Calculated properties

MnCo3PbGe3 (R3) was studied in MACE-MPA-0 (machine-learned potential), where its C44 equals 35.81 GPa, its ν_VRH equals 0.338, its isotropic aggregate VP equals 3.991 km s⁻¹, its polycrystalline transverse sound velocity equals 1.976 km s⁻¹ and its elastic Debye temperature θD equals 270.9 K.

Zn2SeTe (P3m1) was studied in PET-OMat-S (machine-learned potential), where its C44 equals 18.79 GPa, its ν_VRH equals 0.292, its isotropic aggregate VP equals 3.816 km s⁻¹, its polycrystalline transverse sound velocity equals 2.070 km s⁻¹ and its elastic Debye temperature θD equals 230.4 K.

TiWAl2 (P4/mmm) was studied in EAM (force field), where its C44 equals 32.93 GPa, its ν_VRH equals 0.394, its isotropic aggregate VP equals 4.546 km s⁻¹, its polycrystalline transverse sound velocity equals 1.904 km s⁻¹ and its elastic Debye temperature θD equals 247.2 K.

Within SevenNet-0+D3(BJ) (machine-learned potential), Cu2GaInO4 (P-3m1) is found to have a C44 of 10.85 GPa.

Within MACE-MPA-0 (machine-learned potential), Sn2Ge5C (P3m1) is found to have a C44 of 19.86 GPa.

Hf3CrN4 (Pm-3m) (in the Hf3TiN4 lattice) was studied in DFT-PBE, where its C44 equals 130.9 GPa, its maximum local spin moment equals 2.772 μ_B, its ν_VRH equals 0.239, its isotropic aggregate VP equals 6.262 km s⁻¹, its polycrystalline transverse sound velocity equals 3.666 km s⁻¹ and its elastic Debye temperature θD equals 539.5 K.

Within DFT-PBE, CsCl-type AlRu (in the TiRu lattice) is found to have a C44 of 95.39 GPa, a ν_VRH of 0.259, an isotropic aggregate VP of 5.936 km s⁻¹, a polycrystalline transverse sound velocity of 3.383 km s⁻¹ and an elastic Debye temperature θD of 458.1 K. In experiments on unstrained AlRu (Pm-3m), the Poisson's ratio is 0.28 (polycrystal, experimental column of Table 8).

Within PET-OMat-S (machine-learned potential), SrYMg4 (P63mc) is found to have a C44 of 15.74 GPa, a ν_VRH of 0.284, an isotropic aggregate VP of 4.538 km s⁻¹, a polycrystalline transverse sound velocity of 2.491 km s⁻¹ and an elastic Debye temperature θD of 271.6 K.

Within MACE-MPA-0 (machine-learned potential), Ba3SeTe2 (P-6m2) (in the Pb3SeTe2 lattice) is found to have a C44 of 49.15 GPa.

Within MACE-MPA-0 (machine-learned potential), Zr2TiN (P63/mmc) is found to have a C44 of 11.63 GPa.

ZnSe (zinc(II) selenide) (P63mc) (in the ZnS lattice) was studied in SevenNet-0 (machine-learned potential), where its C44 equals 13.70 GPa, its ν_VRH equals 0.430, its isotropic aggregate VP equals 4.621 km s⁻¹, its polycrystalline transverse sound velocity equals 1.615 km s⁻¹ and its elastic Debye temperature θD equals 200.4 K. In the lab, unstrained ZnSe (F-43m) shows a longitudinal speed of sound of 4.37 km/s, a transverse speed of sound of 2.46 km/s and a Debye temperature of 276 K. In the lab, unstrained ZnSe (sphalerite, F-43m) shows a Poisson's ratio of 0.28 (CVD material).

Within SevenNet-l3i5 (machine-learned potential), NaKNb2O6 (R3) is found to have a C44 of 11.43 GPa, a ν_VRH of 0.402, an isotropic aggregate VP of 5.635 km s⁻¹, a polycrystalline transverse sound velocity of 2.277 km s⁻¹ and an elastic Debye temperature θD of 323.5 K. When NaKNb2O6 (alloy, Amm2) is measured, the Debye temperature is 513.1 K (from elastic constants, ultrasonic interferometry at 2.7-10.8 GPa).

Tl4SnS4 (P-43m) was studied in DFT-PBEsol, where its C44 equals 2.44 GPa, its ν_VRH equals 0.435, its isotropic aggregate VP equals 2.236 km s⁻¹, its polycrystalline transverse sound velocity equals 0.759 km s⁻¹ and its elastic Debye temperature θD equals 84.14 K.

Within DFT-PBE, B2 TiRu is found to have a C44 of 87.70 GPa, a directionally averaged bare plasma frequency of 4.748 eV, an orientationally averaged ρλ figure of merit of 15.35 10⁻¹⁶ Ω m², a ν_VRH of 0.283, an isotropic aggregate VP of 6.524 km s⁻¹ and a polycrystalline transverse sound velocity of 3.587 km s⁻¹.

AuPdSnBi (P3m1) was studied in MACE-MPA-0 (machine-learned potential), where its C44 equals 23.22 GPa, its ν_VRH equals 0.388, its isotropic aggregate VP equals 2.998 km s⁻¹, its polycrystalline transverse sound velocity equals 1.281 km s⁻¹ and its elastic Debye temperature θD equals 150.5 K.

Within PET-OMAD-S (machine-learned potential), Ga2PAs (P-4m2) (in the In2PAs lattice) is found to have a C44 of 35.73 GPa, a ν_VRH of 0.021, an isotropic aggregate VP of 4.140 km s⁻¹, a polycrystalline transverse sound velocity of 2.895 km s⁻¹ and an elastic Debye temperature θD of 312.9 K.